* ScLaPt2Al2 [#164], at 12 GPa: DFT (r2SCAN) volume 18.3 Å³/atom
* In2Ga2P3As [#115]: HSE12s (remark: without LO-TO splitting) top optical phonon 364 cm-1
* Pb2MgSnTe4 [R3m], +1% biaxial strain in the (11-20) plane: DFT-PBEsol energy relative to the unstrained cell 1.550 meV/atom, mean in-plane stress, positive in tension 0.788 GPa
* CsKRb3F5 [#8]: PET-MAD-S 1.6+D3(BJ) (machine-learned potential) energy of formation -2.95 eV/atom
* SrMgPdGe2 [#119], +1.5% shear strain between [100] and [001]: DFT-PBEsol calculated band gap 0.00 eV
* Ca2HgO2Cl2 [#12]: DFT (r2SCAN) static permittivity 6.9
* InScO3 [R3c]: DFT (LDA) (remark: doubtful: it includes the strain energy of another functional's geometry) energy of formation -2.90 eV/atom
* chalcopyrite AgAlTe2, +1.6% uniaxial strain along [110]: DFT-PBEsol (remark: without LO-TO splitting) top optical phonon 309 cm-1
* Ti3Sb [#221]: BEEF-vdW energy of formation -0.32 eV/atom
* Mg2Ti2Au2AgZn [#115]: DFT-PBEsol volume 16.5 Å³/atom
* K2SnF6 [P-31m]: HSE06+BSE binding energy of the lowest direct exciton 3.109 eV, energy of the lowest bright exciton 5.429 eV, refractive index at 589 nm with excitons 1.463
* cubic perovskite CaSnO3 [Pm-3m]: optB88-vdW calculated band gap 1.46 eV; vs experiment: CaSnO3 (Pnma): band gap 4.4 eV (powder, diffuse reflectance)
* NbRu3 [#194]: DFT-PBEsol volume 14.3 Å³/atom
* VTiCN [#160], at 7.5 GPa: r2SCAN+rVV10 volume 9.0 Å³/atom
* PtNiRu2 [#123]: DFT (r2SCAN) volume 13.3 Å³/atom
* W3N [P6322], on the lattice of Ti3N: DFT-PBEsol phonon-limited resistivity at 300 K 56.4 μΩ cm